First-principles data

compound; space group; case; expt.; method; remark; result
chalcopyrite InCuSe2; I-42d; -; highest zone-centre phonon = 212 cm⁻¹ (unpolarised far-infrared reflectivity); PET-OMat-S+D3(BJ) (machine-learned potential); without LO-TO splitting; ω_max(Γ) 212 cm-1
PX-phase TiPbO3; -; under biaxial strain of -3% in the (001) plane; unstrained TiPbO3 (I4/m): volume = 14.65 Å³/atom (293 K, diffraction); PET-OMat-S (machine-learned potential); -; V/N 14.7 Å^3/atom
HfRbCsI6; F-43m; -; -; DFT (PBEsol); -; "Poisson's ratio νH in the Hill approximation 0.277; polycrystalline longitudinal sound velocity 1.938 km/s; vt (polycrystal) 1.076 km/s; elastic-constant Debye temperature TD 102.7 K"
CrZr2N3; P-6m2; at 4 GPa; -; CHGNet 0.3.0 (machine-learned potential); -; V/N 11.2 Å^3/atom
LiCNi3; Pm-3m; -; -; DFT (PBE); -; lowest zone-centre optic mode frequency (negative when imaginary) 137.4 cm-1
NiPtRu2Ge4; Pm; -; -; DFT (PBE); -; "shortest bond length from Ge to its first coordination sphere 2.409 Å; longest center-to-vertex distance in the Ge coordination polyhedron 2.901 Å"
PtHfS2Te2; -; free-standing 2D crystal, uniaxially strained in-plane by +3%, normal to a shortest lattice vector; -; r2SCAN meta-GGA; doubtful; EA 4.53 eV
Nb2CrCN2; Immm; (001) in-plane biaxial strain of +3.6%, no out-of-plane cell relaxation; -; PET-OMat-S (machine-learned potential); -; "total energy per atom referenced to zero strain 47.15 meV per atom; mean in-plane stress (negative in compression) 18.30 GPa"